Computed values

| Formula | Symmetry | Functional | Formation energy from the elements [eV/atom] | observed |
|---|---|---|---|---|
| L-antimony(III) oxyfluoride | - | r2SCAN+D4 | -1.93 | - |
| Cs8Hf4AsF21 | P321 | r2SCAN | -3.47 | - |
| phosphorus oxynitride | Pnma | HSE06 | -1.18 | PON (alloy, I-42d): formation enthalpy = -371.7 kJ/mol (298 K, high-temperature solution calorimetry in sodium molybdate melt) |
| CsAgSi2Cl6 | Fm-3m | r2SCAN+rVV10 | -0.92 | - |
| Pd5Bi3 | P63/mcm | PBE | -0.24 | - |
| Cs2HgPdI6 | I4/mmm | r2SCAN+rVV10 | -0.92 | - |
| cubic perovskite rubidium magnesium fluoride | - | r2SCAN+rVV10 | -3.60 | - |
| YInTe2 | R-3m | r2SCAN+rVV10 | -1.14 | - |
| MgIr2Si2 | I4/mmm | PBEsol | -0.66 | - |
| NiHfS2 | R3m | r2SCAN+rVV10 | -1.20 | - |
| Ca2ReO5(CN) | P1 | r2SCAN+rVV10 | -1.92 | - |
| copper(I) bromide-IV | P4/nmm | HSE06+D3 | -0.36 | CuBr (sphalerite, F-43m): formation enthalpy = -104.6 kJ/mol |
| Rb2LuInF6 | I4/m | r2SCAN+rVV10 | -3.29 | - |
| NaCa4 | P63/mmc | r2SCAN | 0.03 | - |
| BaSn4SbSe4 | R-3m | PBE | -0.61 | - |
| Ti2CuH3 | I4/mmm | r2SCAN | -0.22 | - |
| cubic strontium fluoride | - | r2SCAN | -4.25 | formation enthalpy = -1216.3 kJ/mol (298 K) |
| Zr2Se3 | R-3m | r2SCAN+D4 | -1.47 | - |
| Li3NbO3 | P-6m2 | r2SCAN | -2.15 | - |
| Pd5HgP | P4/mmm | r2SCAN | -0.41 | - |
| GaAl4Sb5 | Imm2 | r2SCAN+rVV10 | -0.23 | - |
| pentaniobium trisilicide | I4/mcm | r2SCAN | -0.74 | formation enthalpy = -116 kcal/mol (298 K) |
| ReAlSi | Ibam | r2SCAN | -0.49 | - |
| SnGeF4 | C2221 | r2SCAN+rVV10 | -2.31 | - |
| HgCdV4O12 | P-1 | r2SCAN | -2.17 | - |
| Ca2HgO2Cl2 | C2/m | r2SCAN+rVV10 | -2.35 | - |
| KLaNb4O12 | Amm2 | r2SCAN | -3.02 | - |
| Ta8Al | I4/mmm | PBE | -0.04 | - |
| Nb4SnB2S | P-6m2 | r2SCAN | -0.76 | - |
| CsPt2Bi2 | I4/mmm | r2SCAN+rVV10 | -0.28 | - |
| Li2ZnMo2N4 | R-3m | PBEsol | -0.62 | - |
| post-perovskite CaPtO3 | - | r2SCAN | -1.79 | - |